Computed values

1. sodium metaborate (No. 167): r2SCAN V/N 10.7 Å3/atom; vs expt.: volume 11.08 Å³/atom (diffraction)
2. Ni3P (I-4): PBE heat of formation -0.45 eV atom⁻¹; vs expt.: formation enthalpy -52.57 kcal/mol (298 K)